CaTiO$_{3}$ [P2$_{1}$/c, monoclinic] by HSE06 => calculated minimum direct band gap 5.33 eV, calculated SOC-corrected band gap 5.30 eV [experiment: CaTiO3 (orthorhombic perovskite, Pnma): smallest direct gap = 3.5 eV (Gamma-Gamma, approximate), band gap = 3.5 eV]
C16H16BrNO4 [Cc] by HSE06 => calculated minimum direct band gap 3.96 eV, calculated SOC-corrected band gap 3.91 eV
Ni$_{2}$ScAsO$_{6}$ [R3, rhombohedral] by HSE06 => calculated minimum direct band gap 4.89 eV
Mn2(CO3)3 [P1] by r²SCAN+U => calculated minimum direct band gap 0.93 eV
NaLi$_{2}$AsO$_{4}$ [Pmn2$_{1}$, orthorhombic] by HSE06 => calculated minimum direct band gap 6.29 eV, calculated SOC-corrected band gap 6.16 eV
BaYAgS$_{3}$ [Cmcm, orthorhombic] by HSE06 => calculated minimum direct band gap 2.82 eV, calculated SOC-corrected band gap 2.53 eV
Ba$_{3}$Ca$_{2}$Sb$_{3}$ [P6$_{3}$/mcm, hexagonal] by HSE06 => calculated minimum direct band gap 0.17 eV, calculated SOC-corrected band gap 0.14 eV
KNaSnS$_{3}$ [Cmcm, orthorhombic] by HSE06 => calculated minimum direct band gap 1.97 eV, calculated SOC-corrected band gap 1.92 eV, calculated minimum direct band gap with spin-orbit coupling 1.97 eV
CuV$_{2}$(P$_{2}$O$_{7}$)$_{2}$ [P2$_{1}$/c, monoclinic] by HSE06 => calculated minimum direct band gap 2.58 eV
La2MoO6 [I-42m] by GW (G₀W₀@r²SCAN) => calculated minimum direct band gap 6.05 eV, QP weight at the VBM 0.76, quasiparticle renormalization factor Z at the CBM 0.79, calculated SOC-corrected band gap 5.81 eV, calculated minimum direct band gap with spin-orbit coupling 6.05 eV [experiment: band gap = 3.65 eV (powder, absorption edge from reflection spectrum)]
Ag3VO4 [P-43n] by HSE06 => calculated minimum direct band gap 2.30 eV, calculated SOC-corrected band gap 2.08 eV
Na$_{3}$Ba$_{2}$NpS$_{6}$ [C2/m, monoclinic] by r²SCAN+rVV10 => calculated minimum direct band gap 0.89 eV, calculated SOC-corrected band gap 0.79 eV